Q: What does TM give for the V_In× defect (next to 1 P and 3 Sb) in GaInPSb in Cm (36-atom supercell, elemental reference states) (remark: doubtful: it includes the strain energy of another functional's geometry)?
A: The E_f is 1.8 eV.

Q: What does DFT-PBEsol give for the N_O defect (2-fold site) in titanium(IV) oxide in I4/m (substitution level 1/24)?
A: The net spin magnetisation per cell is 1 μ_B and the largest local spin magnetic moment μ_spin is 0.507 μ_B.

Task: estimate the r²SCAN+SOC result for the Ge_V defect in Co3V in Pm-3m (substitution level 1/8).
Answer: electronic DOS in a window of about ±0.4 eV centered on the Fermi energy 0.832 states/eV per atom

Task: estimate the SCAN+rVV10 result for the Si_N defect (next to 3 Ga and 1 In) in Ga3InN2As2 in R3m (substitution level 1/8) (remark: doubtful: it includes the strain energy of another functional's geometry).
Answer: substitution energy 0.1 eV

Task: estimate the DFT-r2SCAN result for a (110) slab of Sc5S2 in C2/c (slab thickness = 11.0 Å).
Answer: γ_surf 1.4 J m⁻²

Q: What does DFT-PBEsol give for Ir2DySi2 in I4/mmm?
A: The electronic DOS in a window of about ±0.4 eV centered on the Fermi energy is 1.107 states/eV per atom, the degree of spin polarisation around EF is -71.74 % and the largest local spin magnetic moment μ_spin is 4.705 μ_B.
When it is measured, the ordered moment is 10 μB (for Dy, neutron diffraction and Mössbauer study).

Q: What does DFT (LDA) give for a (110) thin film of AuPtCaSr (thickness ~8 Å, Ag replacing the outermost Au atoms) (remark: doubtful: the k-mesh, or the interpolation on it, may be too coarse)?
A: The work function Φ is 2.7 eV.

Task: estimate the DFT-r2SCAN result for the H_O defect (site 1 of 3) in Bi2SO6 in C2/c (with 2.78% hydrogen).
Answer: net spin magnetisation per cell 1 μ_B

Task: estimate the PBEsol+D3 result for the V_Ga× defect (site 2 of 3) in Ga6InP7 in P1 (28-atom supercell, elemental reference states) (remark: doubtful: it includes the strain energy of another functional's geometry).
Answer: E_f 4.4 eV

Task: estimate the DFT-HSE06 result for Se substituting for Sb (next to 3 Ga and 1 In) in InGa3PSb3 in Amm2 (1 in 12).
Answer: calculated largest gap near EF 0.353 eV and calculated electronic gap between occupied and empty levels 0.000 eV

Q: What does mBEEF give for the (100) surface of CaPtZnAl2 in I4mm (12.4 Å film)?
A: The electronic DOS in a window of about ±0.2 eV centered on the Fermi energy is 0.551 states/eV per atom.

Q: What does r²SCAN+SOC give for the Ge_Si× defect in Cu2Zr2GeSiP2 in P-4m2 (32-atom supercell)?
A: The electronic DOS in a window of about ±0.4 eV centered on the Fermi energy is 0.148 states/eV per atom.

Task: estimate the DFT-r2SCAN result for Nb5Mn4Ru in P4/mmm.
Answer: electronic DOS in a window of about ±0.4 eV centered on the Fermi energy 0.497 states/eV per atom

Task: estimate the r²SCAN+rVV10 result for Ti2NbSe6 in C2/m.
Answer: formation energy -1.2 eV atom⁻¹

Task: estimate the DFT (LDA) result for the Mg_i× defect in rubidium magnesium trichloride in Pm-3m (40-atom supercell, elemental reference states) (remark: doubtful: it includes the strain energy of another functional's geometry).
Answer: E_f 2.9 eV

Q: What does DFT-r2SCAN give for ordered Mg0.8Zn0.2In in P-1?
A: The formation energy is -0.1 eV atom⁻¹.

Q: What does DFT-PBEsol give for a (110) slab of SnGa5Ti4 in P4/m (slab thickness = 4.5 Å)?
A: The γ_surf is 2.1 J m⁻².

Q: What does DFT-HSE06 give for the Pb_Bi defect in Rh3GeBi2 in Cm (substitution level 1/12)?
A: The substitution energy is 0.2 eV.

Task: estimate the DFT (LDA) result for the V_Nb× defect (site 3 of 3) in Nb10Si6C in P-31m (34-atom supercell, elemental reference states) (remark: doubtful: it includes the strain energy of another functional's geometry).
Answer: E_f 3.9 eV

Q: What does SCAN+rVV10 give for the (110) surface of SnSi2Ge3 in C2/m (7.9 Å film, hydrogen-capped)?
A: The E_vac − E_VBM is 4.7 eV.

Task: estimate the rMS-RPBEl result for Ta3Te2 in I4/mmm.
Answer: electronic DOS in a window of about ±0.4 eV centered on the Fermi energy 0.562 states/eV per atom

Q: What does DFT-r2SCAN give for a (101) slab of ordered In0.5Ga0.5Te in I4/mcm (slab thickness = 10.4 Å) (remark: doubtful: it includes the strain energy of another functional's geometry)?
A: The γ_surf is 0.3 J m⁻².

Task: estimate the r²SCAN+D3(BJ) result for CrB-type YGe.
Answer: electronic DOS in a window of about ±0.2 eV centered on the Fermi energy 0.446 states/eV per atom and average electron speed at the Fermi level 5.184 10⁵ m/s

Q: What does DFT-PBEsol give for Sn3Pd2Ni6Sb in Pmm2?
A: The formation energy is -0.2 eV atom⁻¹.

Task: estimate the DFT-HSE06 result for a (10-10) slab of Ag6La2Ca in P6/mmm (slab thickness = 7.1 Å).
Answer: calculated band-gap energy 0.0 eV

Q: What does MS-B86bl give for AlIn2AsSb2 in I-4m2?
A: The calculated band-gap energy is 0.3 eV.

Q: What does DFT-PBEsol give for the Ga_Sn defect in SnMnFe2N in P4/mmm (with 25% gallium) (remark: doubtful: the cells may be in different spin or electronic states, so their differences needn't come from the stated change)?
A: The lattice constant a is 3.807 Å, the c-axis lattice parameter is 3.733 Å and the relative change in mean atomic volume is -4.067 %.

Task: estimate the BEEF-vdW result for the Cd_Bi defect in bismuth indate in Pnma (substitution level 1/8).
Answer: net spin magnetisation per cell 0.927 μ_B and largest local spin magnetic moment μ_spin 0.051 μ_B

Q: What does DFT-HSE06 give for Al3NiY3 in P-1?
A: The electronic DOS in a window of about ±0.4 eV centered on the Fermi energy is 0.608 states/eV per atom.

Q: What does DFT-HSE06 give for Ga7BAs4Sb4 in Amm2?
A: The calculated largest gap near EF is 0.774 eV and the calculated electronic gap between occupied and empty levels is 0.774 eV.

Q: What does DFT-HSE06 give for the Bi_Cd× defect (site 2 of 2) in BiCdSb in P1 (36-atom supercell)?
A: The electronic DOS in a window of about ±0.4 eV centered on the Fermi energy is 0.357 states/eV per atom.

Task: estimate the rMS-RPBEl result for a (110) thin film of AgNbZr2 (thickness ~7 Å, Cd replacing the outermost Ag atoms).
Answer: work function Φ 4.1 eV